With DFT (PBEsol), we obtain for Co3GeNiSi3Ti2 (#1) a volume per atom of 12.8 Å³/atom.
Calculations on ordered Sc0.5In0.5N (#156) with HSE06 hybrid DFT yield a volume per atom of 14.8 Å³/atom.
Calculations on Cu2HgMg15Rh3 (#12) with PET-OMAD-S (machine-learned potential) yield a volume per atom of 19.1 Å³/atom.
Calculations on ordered GaP0.8Sb0.2 (#8) with DFT (PBEsol) yield a volume per atom of 21.6 Å³/atom.
With HSE06 hybrid DFT, we obtain for N2Sc4Se3 (#12) a volume per atom of 19.0 Å³/atom.
With r2SCAN meta-GGA, we obtain for AuSi2SrZn (#119) a volume per atom of 19.3 Å³/atom.
With PET-OMat-S (machine-learned potential), we obtain for AgCaPd (#74) a volume per atom of 20.8 Å³/atom.
Calculations on MgRhZr (#129) with PET-OMAD-S (machine-learned potential) yield a volume per atom of 17.8 Å³/atom.
Calculations on LaCoAl (C2/m) with SevenNet-0 (machine-learned potential) yield a volume per atom of 20.1 Å³/atom.
With r2SCAN meta-GGA, we obtain for Ag2MgS4Ti (#82) a volume per atom of 22.6 Å³/atom.
With AM05, we obtain for Li (Im-3m) a volume per atom of 20.9 Å³/atom. When it is measured, the volume is 21.61 Å³/atom (293 K, diffraction).
With HSE06 hybrid DFT, we obtain for ordered Ta0.5Nb0.5W2Mo5 (#123) a volume per atom of 15.8 Å³/atom.